First-principles data

DFT-r2SCAN gives Pb3SeTe2 (I4/mmm, No. 139) a formation energy of -0.55 eV per atom. BEEF-vdW gives RhNiCu3Al5 (P4mm, No. 99) a formation energy of -0.46 eV per atom. rSCAN predicts that Lu2N (P6_3mc, No. 186) (remark: doubtful: it includes the strain energy of another functional's geometry) has a formation energy of -1.28 eV per atom. DFT-PBEsol gives Ag6Bi2SC4O16 (Fd-3, No. 203) a formation energy of -0.84 eV per atom. DFT-PBEsol gives Cs3RhO4 (I4/mmm) a formation energy of -1.12 eV per atom. r2SCAN+rVV10 predicts that NbSnPtTe6 (R3, No. 146) has a formation energy of -0.30 eV per atom. DFT-HSE06 gives KMg4As3 (R-3m, No. 166) a formation energy of -0.76 eV per atom. SCAN+rVV10 gives Cu2In3Sn (Cmmm, No. 65) (remark: doubtful: it includes the strain energy of another functional's geometry) a formation energy of 0.20 eV per atom. RPA@r2SCAN predicts that tetradymite-type Bi2SeTe2 (R-3m, No. 166) has a formation energy of -0.32 eV per atom. Experiment gives Bi2SeTe2 (R-3m) a formation enthalpy of -101.6 kJ/mol, or -0.2106 eV/atom (powder, 298 K, EMF of concentration cells). RPA@r2SCAN predicts that TiV4Mo (F-43m, No. 216) has a formation energy of 0.01 eV per atom. optB88-vdW predicts that IrSbTe (Pmn2_1, No. 31) has a formation energy of -0.22 eV per atom. PET-OMat-S (machine-learned potential) gives Sn4Cd2S3Te3 (P3m1, No. 156) a formation energy of -0.34 eV per atom. DFT-r2SCAN gives Cu4BeZnGe2Se6Te2 (Pm) a formation energy of -0.36 eV per atom. MACE-MPA-0 (machine-learned potential) predicts that CHN5O3 (Cc, No. 9) (remark: doubtful: it includes the strain energy of another functional's geometry) has a formation energy of 0.01 eV per atom. rVV10 predicts that RuF2Br2 (Cmmm) (remark: not the ground state) has a formation energy of -1.24 eV per atom. WC gives Ta3NbMo2 (I4/mmm, No. 139) (ordered, space group I4/mmm, 67% unlike pairs) (remark: doubtful: it includes the strain energy of another functional's geometry) a formation energy of -0.12 eV per atom. PET-MAD-S 1.6 (machine-learned potential) predicts that Ta2VMo5 (I4/mmm, No. 139) has a formation energy of -0.14 eV per atom. DFT-r2SCAN gives NbFeIr2 (P4/mmm, No. 123) (remark: doubtful) a formation energy of -0.45 eV per atom. PET-MAD-S 1.6 (machine-learned potential) gives HfVSb (I4/mmm, No. 139) a formation energy of -0.38 eV per atom. DFT-r2SCAN gives KPbCoH6 (Cm, No. 8) a formation energy of -0.05 eV per atom. DFT-PBEsol predicts that Cu2Au6In (Immm) has a formation energy of -0.06 eV per atom. DFT-PBEsol gives PtNi2In4 (R-3m, No. 166) a formation energy of -0.18 eV per atom. DFT (LDA) predicts that Sr6TaSe8 (Fm-3m, No. 225) has a formation energy of -1.84 eV per atom. DFT-r2SCAN gives Co3NiAl6 (Amm2) (remark: doubtful: it includes the strain energy of another functional's geometry) a formation energy of -0.48 eV per atom.